Computed values

Sr₂PtSn₆(0001) surface [P3̄m1], 6.0 Å film by PBEsol -> work function 3.62 eV
Bi₂In₂Sb₂Te₉, Cd_Bi center in a sheet, 1 in 4 by HSE06 (remark: doubtful) -> work function 5.37 eV
Hf3ZrN3 [R3m], (11-20) surface, 8.0 Å film by r²SCAN -> work function 3.48 eV
ScTa₂Ga₄, slab model of the (101) surface, about 13 Å thick (on the ordered crystal's own axes), with In for the outermost Ga by rMS-RPBEl -> work function 4.37 eV
Ti₄MoN₄(100) surface [I4/m], 13.2 Å film by vdW-DF-cx -> work function 2.76 eV
ordered Hf₀.₈Zr₀.₂C(110) surface [I4/mmm], 4.6 Å film by HSE06 -> work function 3.04 eV
Co₂NiAl₃(110) surface [P4/mmm], 8.0 Å film by EV93 -> work function 4.38 eV
Ca₂Y₂Au₃(101̄1) surface [R3̄m], 8.5 Å film by PBEsol -> work function 2.93 eV
MgLaYAl, slab model of the (110) surface, about 8 Å thick by MVS -> work function 3.69 eV
ThNiSi [I41md], (110) surface, 7.1 Å film by MVS -> work function 3.53 eV
ordered SnTe₀.₂₅S₁.₇₅, neutral V_S center (site 3 of 3) in a sheet, 36-atom cell by AM05 (remark: doubtful) -> work function 5.00 eV
MgSn₂(110) surface [C2/m], 12.3 Å film by r²SCAN -> work function 3.69 eV
La5P4Sb [C2/m], (100) surface, 6.2 Å film by r2SCAN+SOC -> work function 2.93 eV
Zr₂CoSi(010) surface [Pmc2₁], 10.6 Å film by optB88-vdW -> work function 3.63 eV
YPdZn(101̄0) surface [P6̄2m], 18.7 Å film by r²SCAN -> work function 3.17 eV
LaPt, (110) film, about 13 Å thick by BLYP -> work function 2.52 eV
CaIr2B2, (010) film, about 9 Å thick, with Mg for the outermost Ca by r²SCAN -> work function 5.03 eV
TiPtGe₂(110) surface [Pmc2₁], 8.9 Å film by LDA (remark: doubtful: the cells may differ in a second way, such as a distortion that only some of them made, so their differences needn't come from the stated change) -> work function 4.64 eV
MgScGa(001) surface [Pnma], 4.1 Å film by LDA -> work function 3.70 eV
Sc5SiS4 [I4/m], (110) surface, 11.6 Å film by HSE12s -> work function 2.50 eV
ScZr₅Zn₄(110) surface [P4/mmm], 9.2 Å film by HSE06 -> work function 3.79 eV
SrScPt₂Zn(100) surface [I4̄m2], 10.4 Å film by r2SCAN+SOC -> work function 3.47 eV
CaNbBi₂O₈(010) surface [Cmmm], 10.7 Å film by PBEsol -> work function 6.08 eV
NbCrTe₅(010) surface [P2₁/m], 7.6 Å film by HSE06 -> work function 5.19 eV
Ba₂AuCu(112̄0) surface [R3m], 11.4 Å film by r²SCAN -> work function 2.51 eV
TiSnS₂Se₂(110) surface [Imm2], 5.1 Å film by HSE06 (remark: doubtful: this k-mesh is coarse for a metal) -> work function 4.93 eV
V₂Pt₃(110) surface [I4/mmm], 3.8 Å film by HSE06 -> work function 4.87 eV
VPdAu [I4mm], (110) surface, 5.8 Å film by HSEsol -> work function 4.78 eV
SrGa₂Al(001) surface [Pnma], 11.4 Å film by r2SCAN+D3(BJ) -> work function 3.49 eV
ZrNiCuSi₂(100) surface [I4̄m2], 7.4 Å film by LDA -> work function 4.66 eV
Mg6Pt5Ag [P2/m], (001) surface, 6.8 Å film by HSE06 -> work function 4.30 eV
BaCu [R-3m], (11-20) surface, 6.6 Å film by r2SCAN+SOC -> work function 2.47 eV; vs expt.: BaCu (P63/mmc): work function 2.5 eV